HgZnSiS4 (I-4)
functional: r2SCAN
calculated largest energy gap near the Fermi level: 2.180 eV
calculated electronic gap between occupied and empty levels: 2.180 eV

ordered TiGa0.5Al0.5 (Pmmm, No. 47)
functional: PBE
formation energy from the elements: -0.43 eV/atom

Si2GeO6 (C2), N substituting for O (site 1 of 3), 4.17% N
functional: PBE
total spin moment per cell: 1 Bohr magnetons
highest spin moment of any atom: 0.542 Bohr magnetons

half-Heusler ScPdSb (F-43m), neutral Pd-on-Sc antisite, 24-atom cell
functional: PBEsol
calculated largest energy gap near the Fermi level: 0.394 eV
calculated electronic gap between occupied and empty levels: 0.000 eV
experimental value: undoped ScPdSb (F-43m): band gap = 0.23 eV

ordered AlTe0.5Se0.25S0.25 (P3m1, No. 156)
functional: PET-OMAD-S+D3(BJ) (machine-learned potential)
volume: 25.3 Å^3/atom

MoLiO3 (R-3c, No. 167)
functional: PBEsol
electronic density of states near the Fermi level (within about 0.4 eV): 0.288 states/eV per atom

ordered Hg0.75Zn0.25S0.5Se0.5 (Pmm2, No. 25)
functional: Stillinger-Weber (force field)
volume: 25.2 Å^3/atom

Al3P2As(11-20) (P3m1, No. 156), film thickness 3.9 Å
functional: r2SCAN
ionisation energy: 6.16 eV

ordered PbSe0.375S0.125Te0.5 (R-3m, No. 166)
functional: r2SCAN+rVV10
remark: doubtful: it includes the strain energy of another functional's geometry
formation energy from the elements: -0.58 eV/atom

ReO3-type MoO3 (Pm-3m, No. 221), point defect Ta_Mo, 1-in-8 replacement
functional: PBE+rVV10L
remark: doubtful: it includes the strain energy of another functional's geometry
ΔE_sub: -1.70 eV

Sn3CSi12 (P3m1)
functional: PBE
volume: 21.2 Å^3/atom

SnSiO4 (P21), F substituting for O (site 1 of 4), 12.5% F
functional: SCAN
calculated largest energy gap near the Fermi level: 2.500 eV
calculated electronic gap between occupied and empty levels: 0.000 eV